DFT results

## CaTh(AsO4)(PO4) in I-4m2
r²SCAN results
bulk modulus: 127 GPa

## Heusler Co2NbAl in Fm-3m, (211) surface
r²SCAN results
work function: 3.9 eV

## ZnGeS2 in P-3m1
r2SCAN+rVV10 results
density: 4.05 g/cm³
energy above competing phases: 128 meV/atom
cohesive energy: 3.48 eV/atom

## Ag2 O4 W1 in P2_1/c, nonmagnetic calculation
r²SCAN results
formation energy: -1.4 eV per atom
observed: Ag2 O4 W1 (phase not stated): formation enthalpy -221.2 kcal/mol (298 K)

## Gd1 Hf1 O6 Ta1 in P2_1/c
r²SCAN results
volume: 13 Å³ per atom

## Y2ThNi2 in C2/m
r²SCAN results
shear modulus: 26 GPa
Young's modulus: 70 GPa

## Cd7 Sb2 Te4 in C2/c
G0W0 with spin-orbit coupling results
calculated band gap: 0.8 eV

## Hg2 Y1 in P6/mmm
r²SCAN results
formation energy: -0.5 eV per atom

## La2GaN3 in C2/c, (010) surface, atoms: as cut
r2SCAN+rVV10 results
semilocal ionisation energy: 2.47 eV
semilocal electron affinity: 0.41 eV

## CuPt-ordered InGaAs2 in R3m, (01-15) surface
r2SCAN+rVV10 results
remark: may be polar
surface energy: 0.9 J/m²

## ZnAl2SiAs4 in I-4
HSE results
calculated band gap: 1.8 eV

## Ge7 Te32 Zn16 in P-42m, nonmagnetic calculation
r2SCAN+rVV10 results
formation energy: -0.3 eV per atom

## Ca1 Pd3 Se4 in Pm-3n, point defect V_Se^{×}
r²SCAN results
change of the net moment by a vacancy: 0.00 μB

## B35 Cu1 Hf18 in P-6m2, nonmagnetic calculation
r²SCAN results
formation energy: -1.0 eV per atom

## In2 O12 P3 Y1 in Imma
r²SCAN results
magnetic moment: 0.0 μB per atom

## Ga1 Nb3 in P4/mmm
r²SCAN results
volume: 17 Å³ per atom
observed: Ga1 Nb3 (Pm-3n): volume 17.21 Å³/atom (diffraction)

## Cr1 Si1 Tb1 in P4/nmm
GGA-PBEsol results
bulk modulus: 83 GPa

## YZr2VO8 in I-4
HSE results
calculated least direct gap: 3.76 eV

## Ge4 N18 Ti11 in C2/m, (001) surface
r²SCAN results
surface energy: 0.1 J/m²

## Ge8 In2 N14 Pb1 Sr1 in P1, (10-2) surface
r²SCAN results
remark: may be polar
surface energy: 1.7 J/m²

## Ca2MgZnAs2Se in R3m
r²SCAN results
magnetic moment: 0.0 μB per atom

## Li5 N3 Zn2 in R-3m
HSE results
calculated band gap: 1.6 eV

## Ge1 Pa3 Se2 in Immm, (001) surface
r2SCAN+D4 results
work function: 3.0 eV

## Tm4Rh7Ge6 in Im-3m, (111) surface
r²SCAN results
surface energy: 1.6 J/m²